Calculated properties

BaGeSi in Pmn21, no. 31 by DFT-r2SCAN => bulk modulus 33 GPa
Cu2Se (copper(I) selenide) in P21/c, no. 14 by r²SCAN+rVV10 => bulk modulus 50 GPa
OsSb3 in Im-3 by DFT-PBEsol => bulk modulus 102 GPa
CuISeTe in P21/c, no. 14 by r²SCAN+rVV10 => bulk modulus 20 GPa
Cu-Ag-Sn compound Cu2Ag2Sn in R-3m, no. 166 by r²SCAN+rVV10 => bulk modulus 117 GPa
Ca-La-Pt compound Ca7LaPt2 in C2/m, no. 12 by DFT-r2SCAN => bulk modulus 21 GPa
Sr-Au-Al compound SrAuAl3 in I4mm, no. 107 by DFT-r2SCAN => bulk modulus 73 GPa
Cd2AsI in I-42d by DFT-PBEsol => bulk modulus 33 GPa
open-framework silicon (Si24) by DFT-r2SCAN => bulk modulus 91 GPa; vs lab value: bulk modulus = 91 GPa (powder, synchrotron X-ray diffraction in a diamond anvil cell)
Magnéli phase O13Ti7 by r²SCAN+U => bulk modulus 196 GPa
Hf2VB6 (hafnium vanadium boride) in P6/mmm, no. 191 by r²SCAN+rVV10 => bulk modulus 269 GPa
MgBe13Te14 (magnesium beryllium telluride) in P3, no. 143 by DFT-r2SCAN => bulk modulus 57 GPa
CrVO4 in C2/m by r²SCAN+U => bulk modulus 160 GPa; vs lab value: CrVO4 (orthorhombic CrVO4-type (phase III), Cmcm): bulk modulus = 63 GPa (300 K, high-pressure powder XRD)
MgCd2Sb2 (magnesium cadmium antimonide) in I41/acd, no. 142 by r²SCAN+rVV10 => bulk modulus 40 GPa
LaAuSc2Te6 (lanthanum gold scandium telluride) in Cmc21, no. 36 by DFT-r2SCAN => bulk modulus 30 GPa
Cl3OTa in P63/m, no. 176 by r²SCAN+rVV10 => bulk modulus 23 GPa
MgMnSi in Pnma by DFT-r2SCAN => bulk modulus 69 GPa
ordered SnSb0.5As0.5 in R-3m, no. 166 by DFT-PBEsol => bulk modulus 66 GPa
Cr2TiO5 (chromium titanium oxide) in C2/c, no. 15 by DFT-r2SCAN => bulk modulus 205 GPa
Ag2CdGeTe3Se in Cm by r²SCAN+rVV10 => bulk modulus 45 GPa
HfGeTe in P4/nmm by DFT-r2SCAN => bulk modulus 40 GPa
ThB12 (thorium dodecaboride) in Fm-3m, no. 225 by DFT-r2SCAN => bulk modulus 235 GPa
AgAsGa2S2 in I-4m2, no. 119 by DFT-r2SCAN => bulk modulus 68 GPa
Zr3Te2 (zirconium telluride) in I4/mmm, no. 139 by r²SCAN+D4 => bulk modulus 47 GPa
La4Ti2W7O27 (lanthanum titanium tungsten oxide) in P321, no. 150 by DFT-r2SCAN => bulk modulus 217 GPa
Cu2MgO3 (copper magnesium oxide) in Pmmn, no. 59 by r²SCAN+U => bulk modulus 112 GPa
PaTa2B3O12 in Fddd by DFT-r2SCAN => bulk modulus 263 GPa
D024 ZrPd3 in P63/mmc by r²SCAN+rVV10 => bulk modulus 195 GPa
C2Mg3N10Zr9 in P-3m1, no. 164 by DFT-r2SCAN => bulk modulus 237 GPa
CN2Na7 in C2/m, no. 12 by DFT-r2SCAN => bulk modulus 13 GPa
half-Heusler GeNiZr by DFT-PBEsol => bulk modulus 152 GPa
Hf2N2Te in P-3m1, no. 164 by DFT-r2SCAN => bulk modulus 150 GPa